With PET-MAD-S 1.6+D3(BJ) (machine-learned potential), we obtain for Mg2SnSe4 (I-42m) a lowest optical phonon frequency at Γ (imaginary shown as negative) of 74.55 cm-1.

With HSE06, we obtain for Be₃HgS₃Te (P3m1, #156) a theoretical electronic band gap of 1.3 eV.

Calculations on Mg4La2AuAg (Amm2) (+2.4% biaxial strain in the (010) plane) with GAM (remark: doubtful: the average over energy may be far from the value at the Fermi level itself, and can even change the other way) yield a density of states N(E) averaged over approximately EF ± 0.4 eV of 0.984 states/eV per atom.

With OFR2, we obtain for ZrLaC₂ (R3̄m, #166) (constrained to the LaZrN₂ lattice) a density of states N(E) averaged over approximately EF ± 0.2 eV of 0.704 states/eV per atom and a mean carrier speed at the Fermi energy of 3.798 10⁵ m/s.

Calculations on WTaSSe₃ (P3̄m1, #164) (under an applied pressure of 8 GPa) with MN12-SX yield a theoretical electronic band gap of 0.0 eV.

Calculations on Cu2TiF6 (P-31m) with DD-PBE0 yield a theoretical Eg (direct) of 1.655 eV.

Calculations on Fe₄Pt₃ (R3, #146) with PET-OMat-S (machine-learned potential) yield a C44 of 47.52 GPa, a νH of 0.351, a polycrystalline longitudinal elastic wave velocity vl of 4.156 km/s, a polycrystalline transverse sound velocity of 1.991 km/s and a Debye temperature derived from elastic moduli of 278.2 K.

With MACE-MPA-0 (machine-learned potential), we obtain for TiHf₂SiO₈ (Cmm2, #35) a formation energy per atom of -3.3 eV atom⁻¹.

Calculations on CoSn4 (P4/nbm) (-0.5% biaxial strain in the (001) plane) with PBEsol+DMFT yield a largest long-lived d-shell local moment in the paramagnetic state of 0.118 Bohr magnetons, a largest instantaneous d-shell magnetic moment of 1.358 Bohr magnetons and a quasi-particle mass in units of the bare band mass of 1.174.

Calculations on Cd2Mn2SSe3 (P1) with AK13 yield an effective mass of electrons of 0.40 m₀.

With MACE-MPA-0 (machine-learned potential), we obtain for BiScMg₂O₆ (R3, #146) a C44 of 73.67 GPa, a νH of 0.281, a polycrystalline longitudinal elastic wave velocity vl of 6.590 km/s, a polycrystalline transverse sound velocity of 3.639 km/s and a Debye temperature derived from elastic moduli of 526.8 K.

With PBEsol, we obtain for PdRuP (F4̄3m, #216) a compression modulus of 236 GPa.

Calculations on TiRhCoZn (F-43m) with HSE06 yield a compression modulus of 205 GPa.

With HSE12, we obtain for TaMo15 (Pm-3m) (+1.5% biaxial strain in the (001) plane, other dimensions held) a theoretical electronic band gap of 0.0 eV.

Calculations on Zn₅Cd₃S₄Se₄ (P3m1, #156) (under an applied pressure of 4 GPa) with PET-OMAD-S (machine-learned potential) yield a V/N of 22 Å3/atom.

With LDA, we obtain for NiPb₂O₃F (P4/nmm, #129) a largest on-site spin moment of 0.000 Bohr magnetons.

Calculations on WPt7 (Fm-3m) with r2SCAN yield a V/N of 15 Å3/atom.

Calculations on Ni₄Al₃ (I4/mmm, #139) with BEEF-vdW yield a density of states N(E) averaged over approximately EF ± 0.2 eV of 0.630 states/eV per atom.

With SevenNet-l3i5 (machine-learned potential), we obtain for CoMnP (P6̄2m, #189) (constrained to the MnRhP lattice) a Voigt–Reuss–Hill shear modulus of 57.82 GPa, a VRH Young's modulus of 147.4 GPa, a C11 of 169.9 GPa, a C12 of 51.05 GPa, a C13 of 81.26 GPa and a C33 of 239.2 GPa.

Calculations on CdGeO₃ (R3̄c, #167) (under an applied pressure of 20 GPa) with PBEsol+D3 yield a V/N of 10 Å3/atom. Experimentally, CdGeO3 (C2/c) at ambient pressure has a volume of 13.41 Å³/atom (diffraction).

With HSE06, we obtain for Bi₂Ca₂RbCs (P4mm, #99) a theoretical electronic band gap of 1.6 eV.

With EAM (force field), we obtain for Co5PtPdNi3 (Amm2) a lowest optical phonon frequency at Γ (imaginary shown as negative) of 91.61 cm-1.

With MACE-MPA-0 (machine-learned potential), we obtain for MgWN2 (P63/mmc) a Voigt–Reuss–Hill shear modulus of 86.10 GPa, a VRH Young's modulus of 218.8 GPa, a C11 of 344.9 GPa, a C12 of 136.9 GPa, a C13 of 60.13 GPa and a C33 of 260.4 GPa.

With HSE06+D3, we obtain for C9H3Cl2NO2S (C2/c) (at 1.5 GPa) a lattice constant a of 17.71 Å, a length of lattice vector b of 5.657 Å, a cell parameter along the c axis of 18.56 Å, a ρ of 1.978 g/cm³, an average nearest-neighbor distance ⟨dNN⟩ of 1.316 Å and a smallest first-neighbour distance of carbon of 1.074 Å. When C9H3Cl2NO2S (C2/c) is measured, a = 18.03 Å (single crystal, 120 K, single-crystal X-ray diffraction, on the paper's own axes).